HfRhGe₂ (Pbam) by DFT (r2SCAN) → heat of formation -0.7 eV atom⁻¹
Ag₃PS₄ (Pmn2₁) by a search for surface states (r2SCAN) (remark: may differ on a face or cut of like energy) → calculated Eg(surface, semilocal) 1.51 eV
HfZrP (Pnma) by DFT (r2SCAN) → modulus of rigidity (G) 76 GPa, Young's modulus (Y) 192 GPa
YP₅ (P2₁/m) by the study of doping limits (r2SCAN, against HSE06's band edges) → n-type pinning energy below the CBM -1.158 eV
NaYI4 (P2/m) by DFT (r2SCAN) → calculated density 4.10 g cm⁻³, decomposition energy (negative if stable) 15 meV/atom, E_coh 3.28 eV atom⁻¹
LiIr₂O₆ (P321) by DFT (r2SCAN) → modulus of rigidity (G) 121 GPa, Young's modulus (Y) 304 GPa
Cd₂ZnSe₂S (Cmc2₁) by r2SCAN+rVV10 → cell volume per atom 25 Å^3/atom
HgSnSbP (Cc) by r2SCAN+rVV10 → modulus of rigidity (G) 25 GPa, Young's modulus (Y) 64 GPa
La5Al2 (C2/c) by DFT (r2SCAN) → calculated density 5.64 g cm⁻³, decomposition energy (negative if stable) 50 meV/atom, E_coh 4.07 eV atom⁻¹, density of states at the Fermi energy 1.01 per eV per atom
Mg₃HgTe₄ (P4̄3m), Znᵢ by the study of a defect (r2SCAN+rVV10, against HSE06's band edges) → defect formation energy (DFE) with EF at the center of the band gap, under defect-favoring growth conditions 1.09 eV, interstitial E_f at EF = Eg/2 (elemental chemical potential) 0.34 eV
La₇YTi₈Sb₈O₄₈ (P312) by hybrid DFT (HSE06) → cell volume per atom 13 Å^3/atom
Cd₂SiTe₄ (I4̄2m) by hybrid DFT (HSE06) → calculated electronic band gap 2.3 eV
Sc₄TiN₄ (R3̄m), v_{N}× by DFT (r2SCAN) → net magnetic moment of the vacancy supercell relative to the pristine supercell 0.00 μ_B
PdSc₁₆W₁₅N₄₈ (P1) by DFT (r2SCAN) → cell volume per atom 12 Å^3/atom
YMoO₃ (Pnma), (121) slab by r2SCAN+U (remark: with the H2O split) → energy change upon H₂O adsorption on a metal or metalloid ion -2.30 eV, relative energy of adsorption ΔEad(H₂O) − ΔEad(NH₃) at a surface metal or metalloid ion -0.65 eV
Cu₈Ge (Cmcm) by r2SCAN+rVV10 → calculated density 9.19 g cm⁻³, decomposition energy (negative if stable) 0 meV/atom, E_coh 4.12 eV atom⁻¹, density of states at the Fermi energy 0.25 per eV per atom
Ga₂Te₅ (C2/m) by r2SCAN+rVV10 → heat of formation -0.3 eV atom⁻¹
PdCu₂Se (Cmcm), (001) slab by RPBE (remark: perhaps lowered by a distortion) → surface formation energy 0.2 J/m^2
Mn₆AlSi (C2/m) by DFT (r2SCAN) → cell volume per atom 13 Å^3/atom
Mg₂GeO₄ (P4₁22) by r2SCAN+U → cell volume per atom 10 Å^3/atom; vs experimental value: Mg2GeO4 (Fd-3m): volume 10.01 Å³/atom (diffraction)
Ta₂Nb₃ (Fmmm), element: Nb by r2SCAN, with a core hole → mean Nb 3d5/2 BE (with core hole) 202.26 eV, range of Nb 3d5/2 core-level binding energies across sites 0.02 eV
Pr2Sn3Bi (Cmmm), (130) surface by DFT (r2SCAN) → work function φ 4.2 eV
BaSi₄O₉ (P321) by DFT (r2SCAN) → static dielectric constant 9
InGeTe (R-3m) by DFT (r2SCAN) → cell volume per atom 32 Å^3/atom
TiTaSe₄ (P2/m) by r2SCAN+rVV10 → cell volume per atom 22 Å^3/atom
alumotantite (AlTaO₄) by HSE06 with spin-orbit coupling where it matters, at 300 K → HSE06 electron DOS mass 2.29 m0
LiY₂Si₂ (P4/mbm), (301) slab by DFT (r2SCAN) → surface formation energy 1.2 J/m^2
Ca₃Pd₂Zn₉ (Immm) by DFT (r2SCAN) → magnetization M 0.0 μB/atom
Nb₄SiC₂ (Cmcm), (131) slab by DFT (r2SCAN) → surface formation energy 2.3 J/m^2
Cu3MgV4O14 (P1) by r2SCAN+U (remark: the magnetic order is undecided) → largest local moment 0.73 μ_B, net magnetization 0.04 T, ferromagnetic stabilization energy relative to the lowest competing magnetic order -5 meV per magnetic atom
Ti5Rh6Al (Immm), (123) surface by DFT (LDA) → work function φ 4.6 eV
Ta2Sn (I4/mmm), (110) surface by DFT (r2SCAN) → work function φ 4.4 eV